half-Heusler hafnium nickel tin (space group No. 216)
functional: GW (G₀W₀@PBE)
calculated VBM–CBM gap: 0.94 eV
measured: band gap = 0.49 eV (roughly, above 200 K, from the activation of conduction, on a single crystal)